formula & space group & system & method & remark & result & measured \\
\hline
Mo1 Rh1 Ru1 Si1 & #139 & - & r2SCAN & - & V/N 13.4 A^3/atom & - \\
Au9 Li1 Ni2 & #164 & - & PBEsol & - & V/N 15.5 A^3/atom & - \\
ScNb2Mo & Immm & - & PET-MAD-S 1.6 (machine-learned potential) & - & isotropic shear modulus μ (Hill approximation) 53.54 GPa; Young's modulus (Voigt–Reuss–Hill average) 140.8 GPa; VRH Poisson's ratio 0.315; v$_{L}$ (polycrystal) 5.205 km/s; speed of sound (shear waves, polycrystal) 2.705 km/s; elastic Debye temperature θ$_{D}$ 340.6 K & - \\
As2 Au2 Ca1 Sr1 & #44 & - & LDA & doubtful: it includes the strain energy of another functional's geometry & enthalpy of formation -0.92 eV/atom & - \\
Fe1 Si1 Y1 & #129 & - & optB88-vdW & - & enthalpy of formation -0.65 eV/atom & - \\
Au1 Ca1 Sb1 Sr1 & #216 & - & LDA & without LO-TO splitting & maximum zone-center phonon frequency (no LO-TO splitting) 157 cm-1 & - \\
As2 Br1 I1 Zn4 & #82 & (100) plane strained biaxially by -1.6% & LDA & - & strain energy E$_{s}$ 2.242 meV/atom; average in-plane stress (σ$_{xx}$ + σ$_{yy}$)/2 (tensile > 0) -0.901 GPa & - \\
TiPtSi & P63mc & on the lattice of TiCoSi & PBEsol & - & 300 K lattice-scattering resistivity in the basal plane 26.16 μΩ·cm; phonon contribution to the c-axis resistivity at 300 K 38.02 μΩ·cm; λ$_{e}$-ph 0.253; mean free path of electrons at 300 K 9.655 nm & - \\
Ir3 Re1 & #194 & - & mBEEF & - & enthalpy of formation -0.15 eV/atom & - \\
Ni3 Rh2 & #71 & - & r2SCAN & doubtful: two programs disagree under PBEsol & total magnetic moment per atom 0.91 μ_B/atom & - \\
Pt1 S6 Sn1 Zr1 & #156 & under +2.25% shear between [11-20] and [1-100] & rVV10 & - & strain energy E$_{s}$ 1.830 meV/atom; shear stress σ$_{s}$ 1.189 GPa & - \\
Au1 Cl2 I1 K1 Rb3 & #6 & - & vdW-DF-cx & - & enthalpy of formation -1.64 eV/atom & - \\
Cu1 La2 Si1 & #38 & - & SevenNet-0 (machine-learned potential) & - & isotropic shear modulus μ (Hill approximation) 12.25 GPa; Young's modulus (Voigt–Reuss–Hill average) 34.15 GPa; VRH Poisson's ratio 0.394; v$_{L}$ (polycrystal) 3.433 km/s; speed of sound (shear waves, polycrystal) 1.437 km/s; elastic Debye temperature θ$_{D}$ 163.6 K & - \\
cristobalite-type aluminium orthophosphate & #82 & +2.25% uniaxial strain parallel to [100] & GAM & - & V/N 16.1 A^3/atom & unstrained AlPO4 (P3121): volume 12.89 Å³/atom (diffraction) \\
Cd1 Mg1 Se1 Te2 Zn1 & #5 & - & PBEsol+D3(BJ) & doubtful: it includes the strain energy of another functional's geometry & enthalpy of formation -0.51 eV/atom & - \\
TiVRhPt & Pmmm & - & r2SCAN & - & density 11.50 g/cc; average nearest-neighbor distance 2.705 Å; average distance from V to its 12 nearest neighbors 2.727 Å; average distance from Ti to its 12 nearest neighbors 2.727 Å & - \\
WZ indium monophosphide & - & -2.4% uniaxial strain parallel to [11-20] & HSE06 & - & calculated energy band gap 1.35 eV & InP (P63mc): band gap 1.42 eV (nanostructure, 300 K, photoluminescence) \\
Ag1 Br1 I2 Sr1 & #5 & - & WC & - & enthalpy of formation -1.31 eV/atom & - \\
Si1 Sn2 & #12 & - & PBEsol & doubtful: it relaxed to a cell whose proportions differ from the given one's by over 8% & V/N 29.1 A^3/atom & - \\
YPd2Al3 & P6/mmm & +1.5% biaxial strain in the (10-10) plane & PBEsol & - & V/N 17.5 A^3/atom & - \\
Nb1 Pd4 Ta1 & #12 & - & r2SCAN & - & average distance from Nb to its 12 nearest neighbors 2.802 Å & - \\
Au1 Ga1 Ni2 & #65 & - & PET-OMat-S (machine-learned potential) & without LO-TO splitting & maximum zone-center phonon frequency (no LO-TO splitting) 250 cm-1 & - \\
Au3VSe4 & P-43m & -0.75% biaxial strain in the (110) plane & WC & - & strain energy E$_{s}$ 0.569 meV/atom; average in-plane stress (σ$_{xx}$ + σ$_{yy}$)/2 (tensile > 0) -0.414 GPa & - \\
defect stannite zinc selenogallate & - & - & r2SCAN+D4 & - & V/N 23.6 A^3/atom & - \\
Co1 Cr1 Si1 V1 & #216 & - & WC & - & DOS near E$_{F}$ (about ±0.2 eV) 0.370 states/eV per atom; mean magnitude of the group velocity on the Fermi surface 1.524 10⁵ m/s & - \\
Cd2 Se1 Te1 & #122 & - & HSE06 & - & calculated smallest direct gap 1.421 eV & - \\
Ca2SnSe3 & P-3m1 & - & r2SCAN & - & calculated smallest direct gap 1.652 eV & - \\
Cd2 Cs2 Li2 Se1 Te3 & #5 & - & PET-OMat-S (machine-learned potential) & - & B$_{0}$ 18 GPa & - \\
Nb1 P2 Ta1 & #25 & - & HSE06 & without LO-TO splitting & maximum zone-center phonon frequency (no LO-TO splitting) 410 cm-1 & - \\
rock-salt gallium mononitride & #225 & (110) plane strained biaxially by +4.5% & LDA & - & lowest ω$_{opt}$(Γ) (< 0 if imaginary) -162.2 cm-1 & - \\
ReB & Pnma & - & SevenNet-0 (machine-learned potential) & - & V/N 10.4 A^3/atom & - \\
Al1 Hf4 N2 Te1 & #187 & - & HSE06 & - & DOS near E$_{F}$ (about ±0.2 eV) 0.312 states/eV per atom & - \\